| Compound | Space group | System | measured | Method | Remark | Result |
|---|---|---|---|---|---|---|
| NbCo4Ti5 | P4/mmm | - | - | PBEsol+DMFT | - | max. long-lived d moment (PM state) 0.502 Bohr magnetons; maximum equal-time d-shell moment 1.761 Bohr magnetons; effective mass enhancement 1.588 |
| orthorhombic Ga2ZnPo4 | Ama2, orthorhombic | - | - | HSE06 | doubtful: it includes the strain energy of another functional's geometry | energy per atom referenced to the I-4 atomic arrangement 15.10 meV atom⁻¹ |
| orthorhombic Al2CuAg3 | Amm2, orthorhombic | in the Ag3CuIn2 lattice | - | r²SCAN | - | density of states within about 0.2 eV of the Fermi energy 0.266 states/eV per atom |
| Heusler MnNi2Sb | Fm-3m | - | volume = 13.50 Å³/atom (diffraction) | PET-OMat-S (machine-learned potential) | - | average volume per atom 14 Å3/atom |
| trigonal Sn2AuNi3 | P3m1, trigonal | - | - | rSCAN | doubtful: it includes the strain energy of another functional's geometry | ΔEf -0.1 eV/atom |
| tetragonal CuMgSTe | P4/mmm, tetragonal | at 4.5 GPa | - | HSE12s | - | average volume per atom 19 Å3/atom |
| triclinic CoMgCl3I | P1, triclinic | - | - | HSE06 | - | theoretical energy gap 3.9 eV |
| tetragonal In3HgIr4 | P4/mmm, tetragonal | - | - | SCAN+rVV10 | - | average volume per atom 16 Å3/atom |
| tetragonal PtTiGe | P4/nmm, tetragonal | - | - | PET-OMAD-S (machine-learned potential) | - | lowest zone-center optical phonon frequency (negative if imaginary) 102.0 cm^-1 |
| NbCrW4CN5 | Pm | - | - | r²SCAN | - | mean distance between the chromium site and the 6 closest atoms 2.210 Å |
| FePtAl2 | P4/mmm | - | - | HSE06 | - | ΔEf -0.6 eV/atom |
| orthorhombic copper(II) metasilicate (CuSiO3) | Pmma, orthorhombic | - | CuSiO3 (R-3): volume = 15.50 Å³/atom (diffraction) | PET-OMat-S+D3(BJ) (machine-learned potential) | not the ground state | average volume per atom 12 Å3/atom |
| C30H32N2O2 | P-1 | at 1 GPa | - | r²SCAN+D3(BJ) | without LO-TO splitting | maximum zone-center phonon frequency (no LO-TO splitting) 3211 cm^-1 |
| monoclinic Sn3CoNi3 | Cm, monoclinic | - | - | MACE-MPA-0 (machine-learned potential) | - | Voigt–Reuss–Hill shear modulus 31.83 GPa; modulus of elasticity (Hill average) 86.86 GPa; VRH Poisson's ratio 0.364; longitudinal acoustic velocity (polycrystalline average) 4.191 km/s; aggregate shear-wave velocity VS 1.936 km/s; Debye temperature from elastic constants 255.0 K |
| rhombohedral Ni4Ti | R-3m, rhombohedral | - | - | HSE06 | doubtful: the cell isn't fully relaxed | magnetic moment 0.7 μB/atom |
| AgTiPt6 | P4/mmm | - | - | r²SCAN | - | average volume per atom 15 Å3/atom |